formula & space group & case & measured & method & remark & volume [A^3/atom] \\
\hline
rhombohedral FeNi$_{2}$Au & No. 166 & - & - & PBEsol & - & 13 \\
CCl2F2 & Fdd2 & at 1 GPa & - & rev-vdW-DF2 & - & 18 \\
Co2S & Cmcm & at 8 GPa & - & r2SCAN+D3(BJ) & - & 12 \\
triclinic Co$_{8}$P$_{8}$Te$_{5}$Se$_{3}$ & No. 1 & - & - & PBEsol & - & 16 \\
trigonal BaSn$_{2}$Te$_{3}$ & No. 164 & -1.2% [0001] uniaxial strain & - & PBEsol & - & 35 \\
trigonal Nb$_{2}$Sn$_{3}$Te$_{10}$ & No. 164 & - & - & rev-vdW-DF2 & - & 30 \\
tetragonal Ba$_{2}$MgS$_{2}$Br$_{2}$ & No. 139 & (001) biaxial strain, ε = +1.2% & - & MS-PBEl & - & 31 \\
trigonal Ti$_{3}$TaAl$_{2}$N$_{2}$ & No. 164 & -1% [11$\bar{2}$0] uniaxial strain & - & PET-MAD-S 1.6 (machine-learned potential) & - & 13 \\
hcp elemental cadmium & - & at 1.5 GPa & Cd (P63/mmc) at ambient pressure: volume = 21.59 Å³/atom (diffraction) & rSCAN & doubtful: the k-mesh, or the interpolation on it, may be too coarse & 21 \\
trigonal SnV$_{2}$S$_{5}$Te & No. 156 & - & - & r2SCAN+D3(BJ) & - & 20 \\
tetragonal gallium(III) antimonide & No. 136 & - & - & SOGGA & - & 30 \\
hexagonal Zr$_{3}$Ru$_{3}$Si$_{2}$Ge & No. 189 & 50% unlike-species pairs, P$\bar{6}$2m ordering & - & PET-OMAD-S (machine-learned potential) & - & 16 \\
SbGa3P4 & P3m1 & - & - & PET-MAD-S 1.6 (machine-learned potential) & - & 23 \\
monoclinic PbSnMgSe$_{3}$ & No. 11 & - & - & PBEsol & - & 28 \\
hexagonal RuCo$_{5}$ & No. 189 & - & - & PBEsol & - & 11 \\
cubic BaSrZrMnO$_{6}$ & No. 216 & parallel spins & - & LDA & - & 12 \\
monoclinic C$_{6}$H$_{8}$O$_{5}$ & No. 13 & at 4 GPa & C6H8O5 (P2/c) at ambient pressure: volume = 8.54 Å³/atom (203 K, diffraction) & MACE-MPA-0+D3(BJ) (machine-learned potential) & - & 8 \\
PtZn7 & Fm-3m & +1.5% biaxial strain in the (110) plane & - & vdW-DF3-opt2 & doubtful: the k-mesh, or the interpolation on it, may be too coarse & 14 \\
rhombohedral SrPtCuZn & No. 160 & - & - & r²SCAN & - & 21 \\
tetragonal Sr$_{2}$RhCdN & No. 123 & - & - & HSEsol & - & 22 \\
CsCl-type TiRu & - & -1.5% [111] uniaxial strain & unstrained TiRu (Pm-3m): volume = 14.42 Å³/atom (diffraction) & SevenNet-l3i5 (machine-learned potential) & - & 15 \\
YBiO4 & I41/amd & -2.4% biaxial strain in the (001) plane & - & r²SCAN & - & 15 \\
monoclinic Ti$_{4}$Ir$_{2}$Si$_{3}$Ge & No. 8 & - & - & PET-OMat-S (machine-learned potential) & - & 15 \\
cubic silicon(IV) oxide & No. 227 & - & volume = 15.04 Å³/atom (diffraction) & r²SCAN & - & 17 \\
triclinic Li$_{7}$Nb$_{12}$O$_{24}$ & No. 2 & - & - & r²SCAN & - & 11 \\
rhombohedral COSe & No. 160 & - & - & r2SCAN+D3(BJ) & - & 23 \\
monoclinic Hf$_{2}$Nb$_{3}$Te$_{4}$ & No. 8 & - & - & PET-OMAD-S (machine-learned potential) & - & 22 \\
monoclinic LiH$_{4}$PCO$_{3}$ & No. 14 & +2.4% [010] uniaxial strain & unstrained LiH4PCO3 (P21/c): volume = 9.95 Å³/atom (85 K, diffraction) & rVV10 & - & 10 \\
Co & R-3m & - & Co (Fm-3m): volume = 11.17 Å³/atom (diffraction) & r²SCAN & - & 11 \\
orthorhombic Co$_{6}$Zn$_{2}$CdSi$_{3}$ & No. 65 & - & - & r²SCAN & - & 11 \\
orthorhombic Fe$_{2}$Pd$_{3}$Pt$_{2}$Ni & No. 38 & - & - & EAM (force field) & - & 13 \\
PdTe5 & C2/m & +1% biaxial strain in the (001) plane & - & PBEsol & doubtful: it relaxed to a cell whose proportions differ from the given one's by over 8% & 28 \\